magnesium oxide (MgO), biaxial ε∥ = +2.4%, (111) plane by DFT-LDA → volume 9.3 Å³ per atom [experiment: unstrained MgO (Fm-3m): volume 9.34 Å³/atom (diffraction)]
Zn4SeTe3 (I-42m) by PET-MAD-S 1.6 (machine-learned potential) → energy of formation -0.65 eV per atom
ordered Ge0.75Sn0.25 (P3m1, no. 156) by PET-OMAD-S (machine-learned potential) → volume 25.7 Å³ per atom
diamond cubic Si (Fd-3m) by Stillinger-Weber (force field) → bulk modulus 101 GPa [experiment: bulk modulus 102 GPa (diamond structure, single crystal)]
MnFePtNi (Pmmm) by GGA-PBE → volume 13.1 Å³ per atom
ordered CdSe0.25Te0.75 (Cc, no. 9) by bond-order (force field) → energy relative to the Cm order with 42% unlike pairs -1.023 meV/atom
Fe-Co-Pd compound FeCo2Pd (P2/m, no. 10) by GGA-PBEsol → net moment 1.61 μB per atom
ZnGeN2 (R-3m, no. 166) by GW (G0W0@PBEsol) → calculated band gap 1.72 eV [experiment: ZnGeN2 (beta-NaFeO2-type orthorhombic, Pna21): band gap 3.4 eV (powder, UV-vis diffuse reflectance)]
OsSi (Pm-3m) by GGA-PBEsol → density of states within about 0.2 eV of the Fermi level 0.138 states/eV per atom, energy relative to the P213 structure -8.87 meV/atom
PbSi2N4 (I-42d, no. 122) by GGA-PBEsol → calculated smallest direct gap 1.043 eV
MgCdHF3 (Cmcm), at 9 GPa by GGA-PBEsol → lattice constant a 6.762 Å, lattice constant b 6.203 Å, lattice constant c 6.461 Å, density 4.773 g/cm³, mean distance to the nearest neighbour 1.849 Å, shortest distance from H to its first shell of neighbours 1.722 Å
Ta3W2C5 (R-3m), at 2 GPa by r²SCAN → lattice constant a 3.125 Å, lattice constant c 38.30 Å, density 14.93 g/cm³, mean distance to the nearest neighbour 2.198 Å, shortest distance from Ta to its first shell of neighbours 2.216 Å, longest distance from Ta to its first shell of neighbours 2.227 Å
spinel ZnRh2O4 by GGA-PBEsol → volume 10.9 Å³ per atom [experiment: volume 11.12 Å³/atom (diffraction)]
ordered In0.5Ga0.5Se (P-3m1, no. 164) by PBE+D3(BJ) → hole mass (harmonic mean over directions) 0.135 m_e
Ti-Nb-Co-Cu compound Ti2NbCo8Cu (Pmm2, no. 25) by r²SCAN → volume 11.7 Å³ per atom
manganese iron selenide (MnFe5Se6) (P-3m1, no. 164) by GGA-PBE → calculated band gap 0.00 eV
GeSi2O6 (C2, no. 5) by PBEsol+D3(BJ) (remark: doubtful: it includes the strain energy of another functional's geometry) → energy of formation -2.40 eV per atom
Li-Pd compound LiPd (P-6m2, no. 187) by PBE+D2 → density of states within about 0.2 eV of the Fermi level 0.295 states/eV per atom, mean Fermi velocity 7.759 10⁵ m/s
1T-TaSe2 (P-3m1), -4.5% biaxial strain in the (0001) plane by DFT-LDA → volume 19.3 Å³ per atom [experiment: unstrained TaSe2 (P63/mmc): volume 21.67 Å³/atom (diffraction)]
HfNb2CN2 (P3m1, no. 156) by r²SCAN → density of states within about 0.2 eV of the Fermi level 0.393 states/eV per atom
chromium tungsten nitride (CrWN2) (P-3m1, no. 164) by GGA-PBEsol (remark: doubtful) → density of states within about 0.4 eV of the Fermi level 0.568 states/eV per atom
magnesium cobalt oxide (MgCo2O3) (P3m1, no. 156) by rigid-ion Morse (force field) → shear modulus (Hill average) 31.98 GPa, Young's modulus (Hill average) 88.05 GPa, elastic constant C11 183.4 GPa, elastic constant C12 95.03 GPa, elastic constant C13 78.93 GPa, elastic constant C33 199.7 GPa
AuAlTe2 (P3m1), -2.4% biaxial strain in the (0001) plane by optB88-vdW → calculated band gap 0.00 eV
SiGe11 (P3m1) by PET-OMAD-S (machine-learned potential) (remark: without LO-TO splitting) → top optical phonon 380 cm⁻¹